With DFT-PBEsol, we obtain for Bi$_2$Na$_2$O$_2$SSe (P4mm, No. 99) (-1.5% [001] uniaxial strain) a calculated smallest direct gap of 1.296 eV.
With evGW0@r2SCAN, we obtain for vacancy-ordered double perovskite cesium hexabromostannate a calculated smallest direct gap of 3.982 eV.
With DFT-PBEsol, we obtain for ordered Sn$_{0.125}$Si$_{0.875}$ (I$\bar{4}$2m, No. 121) (pressure: 4 GPa) a calculated smallest direct gap of 0.425 eV.
With DFT-HSE06, we obtain for ordered Sc$_{0.75}$Ga$_{0.25}$N (I4/mmm, No. 139) (pressure: 10 GPa) a calculated smallest direct gap of 1.564 eV.
Calculations on TiSnPtS6 (R3) with r2SCAN+D3(BJ)+SOC yield a calculated smallest direct gap of 1.060 eV.
Calculations on rhombohedral perovskite AlBiO$_3$ (strained +2.25% in shear between [1$\bar{1}$00] and [11$\bar{2}$0]) with DFT-r2SCAN yield a calculated smallest direct gap of 3.422 eV.
Calculations on PS$_3$Tl (Immm, No. 71) with DFT-r2SCAN yield a calculated smallest direct gap of 2.044 eV.
With r2SCANh, we obtain for As$_2$Ca$_2$Sr (P$\bar{3}$m1, No. 164) ((0001)-plane biaxial strain: +2.4%, cell clamped out of plane) a calculated smallest direct gap of 2.420 eV.
With DFT-HSE06, we obtain for ordered Sc$_{0.25}$Ga$_{0.25}$Al$_{0.5}$N (Cmmm, No. 65) (-1.2% [100] uniaxial strain) a calculated smallest direct gap of 3.620 eV.
With AM05+SOC, we obtain for AgCu$_2$PS$_4$ (I$\bar{4}$2m, No. 121) a calculated smallest direct gap of 1.312 eV.
With DFT-r2SCAN, we obtain for ordered Sr$_{0.5}$Ca$_{0.5}$O (R$\bar{3}$m, No. 166) (-1.5% equibiaxial strain in (11$\bar{2}$0)) a calculated smallest direct gap of 4.033 eV.
With DFT-HSE06, we obtain for FMgO$_4$PSr (C2/c, No. 15) (lattice fixed to that of CaMgPO$_4$F) a calculated smallest direct gap of 7.944 eV.
Calculations on CdO$_4$Rb$_2$Zr (I$\bar{4}$, No. 82) with DFT-PBEsol yield a calculated smallest direct gap of 2.979 eV.
With HSE12s, we obtain for scheelite-type LuVO4 (I41/a) (at 20 GPa) a calculated smallest direct gap of 4.827 eV. Experiment gives LuVO4 (I41/amd) at ambient pressure a band gap of 3.8 eV (single crystal).
With TPSS, we obtain for 2H-SiC (P63mc) (started as wurtzite) a calculated smallest direct gap of 4.150 eV. Experiment gives SiC (cubic, F-43m) a smallest direct gap of 6.0 eV (300 K).
Calculations on BaO$_8$TiV$_2$ (P$\bar{3}$m1, No. 164) with DFT-HSE06 yield a calculated smallest direct gap of 3.805 eV.
With DD-r2SCANH, we obtain for ordered LiIn$_{0.5}$Ga$_{0.5}$O$_2$ (I$\bar{4}$, No. 82) a calculated smallest direct gap of 5.368 eV.
With DFT-HSE06, we obtain for Br$_2$Cs$_2$I$_4$NaRh (C2/m, No. 12) (lattice fixed to that of Rb$_2$NaRhI$_4$Br$_2$) a calculated smallest direct gap of 2.489 eV.
With DFT-r2SCAN, we obtain for cesium silver indium chloride double perovskite a calculated smallest direct gap of 1.605 eV.
With DFT-HSE06, we obtain for Al$_3$As$_2$P (I$\bar{4}$m2, No. 119) (pressure: 2 GPa) a calculated smallest direct gap of 2.515 eV.
Calculations on magnesium oxide (+2% [001] uniaxial strain) with DFT-r2SCAN yield a calculated smallest direct gap of 5.578 eV. Experiment gives unstrained MgO (rock-salt, Fm-3m) a band gap of 7.8 eV (approximate).
Calculations on HfGe4SiN8 (R3m) with BLYP yield a calculated smallest direct gap of 1.556 eV.
Calculations on Cu2ZnSnS4 (I-4) (+3.6% biaxial strain in the (001) plane) with r2SCAN+SOC yield a calculated smallest direct gap of 0.323 eV.
Calculations on AgAsLi$_2$S$_4$ (I$\bar{4}$2m, No. 121) (+1.5% equibiaxial strain in (100)) with DFT-HSE06 yield a calculated smallest direct gap of 2.933 eV.
Calculations on rock salt barium oxide (Fm$\bar{3}$m, No. 225) (-0.5% equibiaxial strain in (110)) with DFT-PBEsol yield a calculated smallest direct gap of 1.801 eV. When unstrained BaO (NaCl type, Fm-3m) is measured, the smallest direct gap is 3.98 eV (single crystal, 2 K, direct gap at X point).
Calculations on SO2Cl2 (Fdd2) (at 2 GPa) with HSE06+D3 (remark: doubtful: it relaxed to a cell whose proportions differ from the given one's by over 8%) yield a calculated smallest direct gap of 5.926 eV.
With DFT-HSE06, we obtain for S$_2$Se$_4$Zr$_3$ (P$\bar{3}$m1, No. 164) a calculated smallest direct gap of 1.504 eV.
Calculations on O$_6$SiTi$_2$ (P$\bar{3}$1m, No. 162) with DFT-HSE06 yield a calculated smallest direct gap of 3.723 eV.
With DFT (LDA), we obtain for barium trisulfide (P$\bar{4}$2$_1$m, No. 113) a calculated smallest direct gap of 1.235 eV. As measured, BaS3 (P-421m) has an optical gap of 2.6 eV (give or take 0.1, at room temperature, from a Tauc plot of transmittance, on a polycrystalline film).
Calculations on Hf$_2$N$_2$S (P$\bar{3}$m1, No. 164) (pressure: 6 GPa) with DFT (LDA) yield a calculated smallest direct gap of 1.863 eV.
With r2SCAN+D3(BJ)+SOC, we obtain for TaRbSI4 (C2, no. 5) (lattice fixed to that of RbTaSBr4) a calculated smallest direct gap of 1.038 eV.
Calculations on AlBN$_2$ (Cm, No. 8) (pressure: 4.5 GPa) with DFT (LDA) yield a calculated smallest direct gap of 3.445 eV.